Calculated properties

Within DD-r2SCANH, Ga2PSb (Pmc2_1, orthorhombic) (on the lattice of Ga2AsP) is found to have a calculated smallest direct gap of 1.009 eV.
Within DFT-HSE06, In2TeSe (Fmmm) (-2.25% biaxial strain in the (010) plane) is found to have a calculated smallest direct gap of 0.158 eV, an energy relative to the unstrained cell of 5.789 meV/atom and a mean in-plane stress, positive in tension of -1.373 GPa.
Within GW (G₀W₀@PBE), CCdFKO3 (P-6m2, hexagonal) is found to have a calculated smallest direct gap of 4.146 eV. As measured, it has an optical gap of 5.11 eV (powder, diffuse reflectance).
CdLi2SiTe4 (I-42m, tetragonal) (-2.25% uniaxial strain along [001], other dimensions held) was studied in DFT-HSE06, where its calculated smallest direct gap equals 2.128 eV, its energy relative to the unstrained cell equals 1.843 meV/atom and its uniaxial stress, positive in tension equals -0.836 GPa.
Ba6GeO2Si (I-42m, tetragonal) (+1.5% uniaxial strain along [110]) was studied in DFT-HSE06, where its calculated smallest direct gap equals 0.334 eV.
Within TASK, Cu2SSiTe3Zn (Pc, monoclinic) is found to have a calculated smallest direct gap of 1.195 eV.
CBr2Se4 (Pna21) (+0.75% uniaxial strain along [010]) was studied in DSH, where its calculated smallest direct gap equals 3.133 eV.
Within DFT (LDA), ClCsGeO6 (P312, trigonal) (+1.6% uniaxial strain along [11-20]) is found to have a calculated smallest direct gap of 2.280 eV.
Cd2Mg3O8Zn3 (Cm, monoclinic) was studied in HSE06@PBE, where its calculated smallest direct gap equals 2.057 eV.
Within GW (G₀W₀@r2SCAN), Pb4SnSe2Te3 (R-3m) is found to have a calculated smallest direct gap of 0.678 eV.
GaS2SbSe (Cm, monoclinic) was studied in MS2, where its calculated smallest direct gap equals 1.268 eV.
O2PbS2SrZn2 (P3m1, trigonal) was studied in r2SCAN+rVV10, where its calculated smallest direct gap equals 2.741 eV.
HgMg5S4Se2 (P3m1, trigonal) (-4.5% biaxial strain in the (11-20) plane, other dimensions held) was studied in DFT-HSE06, where its calculated smallest direct gap equals 2.406 eV, its median energy of the optical transitions equals 7.829 eV, its energy relative to the unstrained cell equals 40.65 meV/atom and its mean in-plane stress, positive in tension equals -6.338 GPa.
Hf7O16Pb2 (R-3, rhombohedral) (+1.8% shear strain between [1-100] and [0001]) was studied in DFT-r2SCAN, where its calculated smallest direct gap equals 4.122 eV.
C14H14F2N2OZn (P-1) was studied in DFT (LDA), where its calculated smallest direct gap equals 1.956 eV.
Within EV93, Ba2BiTaO6 (R-3) is found to have a calculated smallest direct gap of 2.804 eV. In the lab, Ba2BiTaO6 (R-3) shows a band gap of 3.2 eV (film, 40 nm, optical absorption).
SrTa2O6 (strontium metatantalate) (P-31m, trigonal) (+2.4% biaxial strain in the (10-10) plane, other dimensions held) was studied in r2SCANh, where its calculated smallest direct gap equals 5.764 eV. Experiment gives unstrained SrTa2O6 (orthorhombic, Pnma) a band gap of 4.4 eV.
BaO5PbZr (C2/c, monoclinic) was studied in DFT (LDA), where its calculated smallest direct gap equals 1.125 eV.
Within RS-DDH, C6H8O5 (P2/c, monoclinic) (at 1 GPa) is found to have a calculated smallest direct gap of 5.739 eV.
C3H9BrSn (P2_1/m, monoclinic) was studied in rVV10, where its calculated smallest direct gap equals 4.013 eV.
C4H4AlI3N2 (P-1) was studied in HSEsol+SOC, where its calculated smallest direct gap equals 3.010 eV.
Within MS-B86bl, CTe2 (carbon ditelluride) (Cmce, orthorhombic) is found to have a calculated smallest direct gap of 0.966 eV.
Within DD-r2SCANH, Mg3Se2S (Pm) is found to have a calculated smallest direct gap of 4.698 eV.
ZnSnSSe (P63mc) (-0.5% biaxial strain in the (0001) plane) was studied in GLLB-SC, where its calculated smallest direct gap equals 1.749 eV.
BaLa2MgS5 (I4/mcm, tetragonal) (+2% uniaxial strain along [110]) was studied in SCAN0, where its calculated smallest direct gap equals 3.273 eV.
Al3As7Ga4 (R3, rhombohedral) (at 6 GPa) was studied in B3LYP (remark: doubtful: the result may owe much to the strain of another method's geometry), where its calculated smallest direct gap equals 2.877 eV.
Within evGW0@PBEsol, CaOTeZn (P6_3mc, hexagonal) is found to have a calculated smallest direct gap of 2.799 eV.
C6H10N2O4 (Ibam, orthorhombic) was studied in HSE06+D3, where its calculated smallest direct gap equals 2.502 eV.
Within revTPSS, CuS2Y (R-3m, rhombohedral) is found to have a calculated smallest direct gap of 2.352 eV.
AlGaN2 (P3m1, trigonal) (+2.4% uniaxial strain along [11-20]) was studied in DFT-PBEsol, where its calculated smallest direct gap equals 2.259 eV.
C6H8N2O2 (P2_1/c, monoclinic) was studied in HSE06+D3(BJ), where its calculated smallest direct gap equals 3.244 eV.
BaSnS3 (Cmcm) was studied in HSE12+SOC, where its calculated smallest direct gap equals 1.227 eV and its hole mass (harmonic mean over directions) equals 0.638 m_e.